[B3LYP] galena (PbS) (Fm-3m): G (polycrystalline average) = 30.9 GPa, E (polycrystalline average) = 77.3 GPa, aggregate Poisson's ratio = 0.252, C11 = 117 GPa, C12 = 19.6 GPa, C13 = 19.6 GPa; vs experimental value: shear modulus = 31.9 GPa (295 K, Voigt-Reuss-Hill average of measured elastic constants), Young's modulus = 84 GPa (cubic, polycrystal, 293 K, isotropic average from single-crystal data), Poisson's ratio = 0.27 (polycrystal), C11 = 127 GPa (galena, single crystal, 298 K), C12 = 29.8 GPa (300 K)
[HSEsol] 2H-GaS: G (polycrystalline average) = 15.8 GPa, E (polycrystalline average) = 38.6 GPa, aggregate Poisson's ratio = 0.218, C11 = 120 GPa, C12 = 29.9 GPa, C13 = 3.5 GPa; vs experimental value: C11 = 157 GPa (β, single crystal, Brillouin scattering), C12 = 33.2 GPa (β, single crystal, Brillouin scattering), C13 = 14.3 GPa (single crystal)